Simulation summary

crystal  symmetry  system  theory  result  observed
AcAgOS  P4/nmm  -  TM  calculated smallest direct gap 1.318 eV  -
Ba3As2  P-3m1  -  hybrid DFT (HSE06)  calculated smallest direct gap 1.100 eV  -
Hg2Mg2S3Se  Pmm2  on the lattice of Cd2Mg2S3Se  hybrid DFT (HSE06)  calculated smallest direct gap 1.768 eV  -
Ba₂SSe  R3̄m  -0.8% uniaxial strain along [0001]  hybrid DFT (HSE06)  calculated smallest direct gap 3.152 eV; E(ε) − E(0) 0.359 meV atom⁻¹; σ (uniaxial, tension positive) -0.372 GPa  -
KGaAsH  P3m1  -  evGW0@r2SCAN  calculated smallest direct gap 2.327 eV  -
CsMgAgSe₂  Cmme  on the lattice of CsMgAgS2  HSEsol  calculated smallest direct gap 2.975 eV  -
GaO  Imm2  -0.5% uniaxial strain along [010]  revPBE0  calculated smallest direct gap 3.596 eV  -
AgInGeSe4  I-4  +0.5% uniaxial strain along [001]  DD-r2SCANH  calculated smallest direct gap 2.131 eV  -
TlSbTeO6  P312  -  r2SCAN0  calculated smallest direct gap 4.469 eV  -
K₃Tl₂InO₆  C2/m  -  hybrid DFT (HSE06)  calculated smallest direct gap 2.552 eV  -
SnTiS₂Se₂  P3m1  at 6 GPa  hybrid DFT (HSE06)  calculated smallest direct gap 0.645 eV  -
Cu2ZnSiSSe3  Cm  +1.6% biaxial strain in the (001) plane, other dimensions held  PBE0  calculated smallest direct gap 2.304 eV; E(ε) − E(0) 4.932 meV atom⁻¹; mean in-plane normal stress in the tension-positive convention 2.314 GPa  -
BeZnSeTe  Pmm2  +3.6% uniaxial strain along [001], other dimensions held  DD-r2SCANH  calculated smallest direct gap 2.556 eV  -
CdZn₃Te₄  R3m  -  r2SCAN+D3(BJ)-ATM  calculated smallest direct gap 1.395 eV  -
Ca₃Hf₂ZrO₉  Cmmm  -  HISS+SOC  calculated smallest direct gap 6.315 eV  -
N  P6₃/mmc  +3% uniaxial strain along [11-20]  HSE06+D3  calculated smallest direct gap 9.293 eV; E(ε) − E(0) -0.042 meV atom⁻¹; σ (uniaxial, tension positive) 0.103 GPa  N2 (Pa-3): optical gap 8.5 eV (film, 6 K, VUV absorption)
Cd₃HgS₃Te  R3m  -  LC-ωPBE  calculated smallest direct gap 5.889 eV; arithmetic mean of the Voigt and Reuss shear moduli 18.98 GPa; isotropic Young's modulus in the Voigt–Reuss–Hill (VRH) scheme 51.85 GPa; stiffness matrix element C11 95.21 GPa; stiffness matrix element C12 51.94 GPa; stiffness matrix element C13 46.14 GPa  -
InGaAlAs₃  P3m1  -1.5% uniaxial strain along [0001]  TASK  calculated smallest direct gap 1.196 eV  -
InGaSb₂  P4̄m2  -  hybrid DFT (HSE06)  calculated smallest direct gap 0.386 eV  Ga0.5In0.5Sb (alloy, F-43m): band gap 0.34 eV
Mg₄SSeTe₂  R3m  -  HISS  calculated smallest direct gap 2.789 eV  -
LiNbO3-type MgTiO3  R3c  -  r2SCAN+D3(BJ)  calculated smallest direct gap 4.059 eV  MgTiO3 (geikielite, R-3): band gap 3.7 eV
ZnCd₃SeTe₃  R3m  -  hybrid DFT (HSE06)  calculated smallest direct gap 0.980 eV; direction-averaged hole mass m_h (harmonic mean) 0.235 mₑ  -
InAlWO₆  P3̄1c  +2% biaxial strain in the (0001) plane  hybrid DFT (HSE06)  calculated smallest direct gap 4.136 eV  -
ScZr₂NbO₈  I4̄  -  r2SCANh  calculated smallest direct gap 4.897 eV  -